When orthorhombic Tb-Ni-Cd compound Tb2Ni2Cd [Cmmm, no. 65] is calculated with r²SCAN (remark: 4f levels left out), the theoretical energy band gap is 0.00 eV.
As measured, CaTe (Fm-3m) has a formation enthalpy of -272.1 kJ/mol, or -1.41 eV/atom. When rock-salt CaTe [Fm-3m] is calculated with r²SCAN+rVV10, the enthalpy of formation is -1.93 eV per atom.
When trigonal barium lead chloride BaPb2Cl6 [P-31m, no. 162] is calculated with r²SCAN+rVV10, the elastic shear modulus is 6 GPa and the modulus of elasticity is 17 GPa.
In experiments on BaV2O6 (C222), the bulk modulus is 50 GPa (powder X-ray diffraction in a diamond anvil cell below 4 GPa). We ran r²SCAN on orthorhombic barium vanadium oxide BaV2O6 [Pnma, no. 62] and found that its bulk modulus B is 61 GPa.
We ran r²SCANh on triclinic SnFe3Mg4P16O48 [P-1, no. 2] and found that its Eg (r2SCANh) is 3.03 eV.
We ran r²SCAN0 on orthorhombic calcium copper magnesium oxide Ca24CuMg7O32 [Fmmm, no. 69] (remark: the magnetic order is undecided) and found that its net magnetization is 0.02 Bohr magnetons per atom.
We ran GGA-PBEsol on the (010) surface of Ti5Si4 [Pnma] and found that its vacuum work function is 5.05 eV.
When the (30-31) surface of NaAg5 [P6/mmm] is calculated with r²SCAN, the vacuum work function is 3.75 eV.
When YZnGe [P63/mmc] is calculated with r²SCAN, the calculated density is 6.24 g/cm^3, the signed distance to the hull of all other phases (positive above) is -68 meV per atom, the atomization energy per atom is 3.93 eV per atom and the D(EF) is 0.18 per eV per atom.
When monoclinic TiGeSi [C2/c, no. 15] is calculated with r²SCAN, the calculated density is 5.52 g/cm^3, the signed distance to the hull of all other phases (positive above) is 96 meV per atom, the atomization energy per atom is 4.85 eV per atom and the D(EF) is 0.36 per eV per atom.
When orthorhombic Pu-Pt compound Pu2Pt3 [Cmce, no. 64] is calculated with r²SCAN, the bulk modulus B is 120 GPa.
We ran r²SCAN on the (20-1) surface of CsHgHF6 [Cm] (remark: may be polar) and found that its surface energy γ is 0.11 J m-2.
When the (100) surface of cubic magnesium scandium sulfide MgSc6S8 [Fm-3m, no. 225] is calculated with r²SCAN, the CO2 adsorption energy ΔE_ads in the molecular state from r2SCAN is -1.23 eV.
We ran r²SCANh on trigonal magnesium zinc tin oxide Mg7Zn4SnO12 [P3m1, no. 156] and found that its bandgap calculated with spin–orbit coupling (SOC) is 1.73 eV, its calculated density is 5.12 g/cm^3 and its signed distance to the hull of all other phases (positive above) is 195 meV per atom.
We ran r²SCAN+rVV10 on the (100) surface of CaPdPb [Pnma] and found that its surface energy γ is 1.06 J m-2.
When Re3Se7Br7 [P31c] is calculated with HSE, the theoretical direct band gap is 2.12 eV.
When Po on Ti's site in Hf3TiO8 [I-42m] is calculated with the study of a defect (r²SCAN, along one configuration coordinate), the full width at half maximum of the defect emission at room temperature is 0.62 eV and the total Huang-Rhys (HR) factor of the defect centre is 11.3.
When the (0001) surface of rhombohedral BiAgP2Se6 [R-3, no. 148] is calculated with r²SCAN+rVV10, the surface energy γ is 0.14 J m-2.
We ran r²SCAN on Ti3SnC [Pm-3m] and found that its volume per atom is 15.2 Å³ per atom.
When Fe5Ge2 [R-3m] is calculated with r²SCAN, the volume per atom is 12.4 Å³ per atom.
We ran RPBE on the (010) surface of Sr2Cd3 [Cmcm] (remark: relaxed again to a volume 8% larger than its try's) and found that its DFT-RPBE adsorption energy E_ads of H is -0.16 eV.
When the (010) surface of Li2BaAu3 [Cmcm] is calculated with r²SCAN+rVV10, the surface energy γ is 0.75 J m-2.
We ran r²SCAN on orthorhombic TiBaGeSi2O9 [Ama2, no. 40] and found that its elastic shear modulus is 56 GPa and its modulus of elasticity is 144 GPa.
When the (211) surface of tetragonal Zr-Co-In compound Zr2Co2In [P4/mbm, no. 127] is calculated with r²SCAN, the surface energy γ is 1.88 J m-2.